In2NP (space group P-4m2); PBE; crystal density 5.498 g/cc; mean NN distance 2.351 Å; unit-cell parameter a 3.924 Å; unit cell dimension c 10.77 Å; avg. NN distance at the In site (4 neighbors) 2.388 Å
BaTiO3 (space group Amm2); GW (G₀W₀@PBE); computed E_g^dir 4.037 eV [measured: BaTiO3 (P4mm): smallest direct gap = 3.05 eV (298 K, optical absorption)]
cubic F6InKRb2; PBEsol; mean atomic volume 19 Å³/atom [measured: volume = 18.78 Å³/atom (298 K, diffraction)]
Al3Ga2InP6 (space group Cm, No. 8); PBE0@PBE; computed E_g^dir 3.072 eV
anatase TiO2 (space group I41/amd); PBEsol; m_h* (harmonic average over directions) 1.409 mₑ [measured: hole mass = 0.8 m_e (anatase)]
Co4TiW (space group F-43m, No. 216), biaxially strained by +2.25% in the (111) plane; PBE; unit-cell parameter a 6.685 Å; crystal density 10.40 g/cc; mean NN distance 2.456 Å; smallest first-neighbour distance of titanium 2.723 Å; longest Ti bond length in the first coordination shell 2.905 Å; lattice strain Δd/d_0 of the (111) planes -1.533 %
α-Bi2O5Se, biaxially strained by -0.8% in the (001) plane; PBE+D3(BJ); strain energy E_s 0.529 meV atom⁻¹; average in-plane stress (σ_xx + σ_yy)/2 (tensile > 0) -0.711 GPa
ordered Sn0.5Ge0.5O2 (space group P-42_1m, No. 113), [001], [110] shear strain component = +1.5%; HSE06@PBE; computed E_g^dir 2.786 eV